Formula  Space group  Case  Method  Average volume per atom [A^3/atom]  experimental value
Br6GeHf  P312  -  HSE06+D3  30  -
CdO3Se  R3c  -  DFT-r2SCAN  14  CdO3Se (Pnma): volume 13.43 Å³/atom (298 K, diffraction)
BeCO3  Pna2_1  -  DFT-PBE  11  -
Au2Li  Pnma  -  DFT-r2SCAN  16  -
HfO6TeZn  P321  -  r2SCANh  12  -
GeILa  P-3m1  -  r2SCAN+rVV10  32  -
LaNO5Ta2  P4/mmm  -  DFT-r2SCAN  14  -
Al2Br8Hg7  P-1  -  r2SCAN+D4  32  -
BeCu2Zn  P4/mmm  -  DFT-r2SCAN  11  -
CuMnZn  I4mm  -  DFT-PBE  13  -
Cl6FeMn2  Pnnm  -  HSE06+D3  21  -
Cl6K2NbV  P-3m1  -  r2SCAN+rVV10  25  -
KMnBr3  Pnma  -  r2SCAN+U+rVV10  29  -
RbLi2InBr4  Amm2  -  r2SCAN+rVV10  30  -
Au5In  P6_322  -  DFT-r2SCAN  18  -
Ba2CCuO5  I-42m  -  DFT-r2SCAN  14  -
H8Zr7  R-3m  -  DFT-r2SCAN  12  -
Y2Sc3Cu5Ge5  R3m  -  DFT-r2SCAN  18  -
HgNa2S4Si  I-4  -  DFT-r2SCAN  24  -
Li10O7Pb2  C2/m  -  DFT-r2SCAN  11  -
InS2Ta  P-6m2  -  r2SCAN+rVV10  20  -
Ba3Ge4Ir4  I-43m  -  DFT-r2SCAN  22  -
Cu2KNaO4  Cmcm  -  r2SCAN+rVV10  13  -
Ag2NaSrTe4  P4mm  non-spin-polarized  r2SCAN+rVV10  28  -